Simulation summary

Formula; Symmetry; System; measured; Method; Remark; Result
Al3AsP2; P3m1, No. 156; -; -; DFT (PBEsol); -; ΔH_f -0.52 eV per atom
N2O3Zr3; Cmc2_1, No. 36; C_N defect (4-fold site), 25% C; -; HSE06@PBE; doubtful; theoretical electronic gap between occupied and empty levels 0.652 eV
ordered GaTe0.5Se0.5; P3m1, No. 156; 2D form, 1 layer; GaTe0.5Se0.5 (alloy, monoclinic, C2/m): band gap 1.8 eV (nanostructure, photoluminescence); HSE06@PBE; -; theoretical direct band gap 1.919 eV
cinnabar-type mercury telluride; -; (10-10) facet, 5.5 Å film; HgTe (F-43m): ionisation energy 5.5 eV (photoelectric threshold); r2SCAN meta-GGA; -; valence band maximum below the vacuum level 4.54 eV
PbSi2Ge3; P3m1; (11-20) surface, 8.3 Å film; -; DFT (PBE); -; electron affinity (EA) 4.55 eV
FeMnPdSi; F-43m, No. 216; -; -; MACE-MPA-0 (machine-learned potential); -; B_0 156 GPa
AlNbO6Pb2; P4/mmm, No. 123; neutral V_O defect (next to 1 Al and 1 Nb), 30-atom cell; -; DFT (PBE); -; "mean radial displacement of the defect's first coordination shell (positive outward) 0.102 angstrom; largest displacement of a host atom 0.133 angstrom"
ordered GaSe0.5S0.5; P3m1, No. 156; 2D form, 2 layers; -; DFT-LDA; -; theoretical direct band gap 1.673 eV
ordered GaSe0.625Te0.125S0.25; -; 2D form; -; MS2; doubtful: it includes the strain energy of another functional's geometry; mixing energy relative to isostructural Ga8Se5S3 and Ga8Se5Te3 sheets 3.920 meV per atom
hexagonal rhenium diboride; P6_3/mmc, No. 194; (10-10) facet, 7.6 Å film; -; r²SCAN+D3(BJ)-ATM; -; electronic DOS in a window of about ±0.2 eV centered on the Fermi energy 0.286 states/eV per atom
ordered CdS0.5Se0.5; R3m, No. 160; neutral V_Cd defect (next to 3 S and 1 Se), 28-atom cell, from the pure elements; -; DFT (PBEsol); -; E_f 3.68 eV
HfMoS6Sn; -; In_Sn defect in a sheet, 1 in 4; -; DFT (PBEsol); -; "a 6.222 angstrom; separation of the outermost nuclei along the surface normal 2.894 angstrom; average of the 6 shortest interatomic distances from the doping site 2.614 angstrom; relative change in area per atom -0.469 %"
WS2; -; Br substituting for S in a sheet, 1 in 24; -; DFT (PBE); doubtful; WF 3.86 eV
ordered ZnSn0.5Ge0.5O3; C2/m, No. 12; -; -; DFT (PBEsol); -; "aggregate shear-wave velocity V_S 3.394 km s⁻¹; Debye temperature from elastic constants 498.5 K"
ordered AgGa0.5Al0.5Se2; I-4, No. 82; neutral V_Ag defect (site 2 of 2), 32-atom cell, from the pure elements; -; PET-OMat-S (machine-learned potential); -; E_f 0.41 eV
ordered Hf0.25Zr0.5Ti0.25O2; Pmm2, No. 25; -; -; DFT (PBEsol); doubtful: it includes the strain energy of another functional's geometry; alloy formation enthalpy from the P-4m2 parent compounds HfZr3O8 and HfTi3O8 24.53 meV per atom
CoNiAl2; P4/mmm; (110) surface, 4.0 Å film; -; PET-OMat-S (machine-learned potential); -; surface energy γ 1.84 J/m²
AlIn2PSb2; P3m1, No. 156; (11-20) facet, 8.7 Å film; -; DFT (PBEsol); -; "⟨d_NN⟩ 2.598 angstrom; separation of the film's two opposite outermost atomic planes 7.682 angstrom; minimum interatomic distance 2.367 angstrom"
PbSe2SnTe; R3m, No. 160; -; -; DFT-LDA; -; theoretical bandgap 0.00 eV
NbO4Zr; P-4m2, No. 115; -; -; DFT (PBE); doubtful; electronic DOS in a window of about ±0.4 eV centered on the Fermi energy 0.509 states/eV per atom
GeNb2Se; Imm2, No. 44; -; -; r2SCAN meta-GGA; -; electronic DOS in a window of about ±0.4 eV centered on the Fermi energy 0.267 states/eV per atom
As2B5N3; R3m, No. 160; neutral B_As defect (site 2 of 2), 40-atom cell, from the pure elements; -; PET-MAD-S 1.6 (machine-learned potential); -; E_f -1.51 eV
HfZrO4; P21; -; -; r2SCAN meta-GGA; -; cell volume per atom 11.6 Å^3/atom
AlGaO3; R3, No. 146; Si_Al defect (site 2 of 2), 1 in 8; -; DFT (PBE); doubtful: it includes the strain energy of another functional's geometry; substitution energy E_sub 3.02 eV
nickel monosilicide; -; (001)-cut slab, about 11 Å thick; -; DFT (PBEsol); -; electronic DOS in a window of about ±0.2 eV centered on the Fermi energy 0.377 states/eV per atom
SnGeTe2; P4/mmm; (110) surface, 15.3 Å film; -; r2SCAN meta-GGA; -; WF 4.02 eV
AgCu3O2; R-3m, No. 166; -; -; DFT (PBEsol); -; theoretical bandgap 0.69 eV
CN2Ti3; I4/mmm, No. 139; (001) facet, 12.7 Å film; -; DFT (PBEsol); -; surface energy γ 1.34 J/m²
S4VW; P-6m2, No. 187; Cl_S defect (next to 3 V), 1 in 16; -; PBE+D3(BJ); -; electronic DOS in a window of about ±0.4 eV centered on the Fermi energy 0.323 states/eV per atom
Ag3CuSn2; Immm, No. 71; (010) facet, 8.4 Å film; -; DFT (PBE); -; theoretical bandgap 0.00 eV
HfTi3N4; Pmmm; P substituting for N (site 2 of 3), 12.5% P; -; DFT (PBEsol); -; electronic DOS in a window of about ±0.4 eV centered on the Fermi energy 0.414 states/eV per atom
CdHg2Te3; -; (010) film, about 14 Å thick ({110} on the underlying cubic axes); -; DFT (PBEsol); -; theoretical bandgap 0.61 eV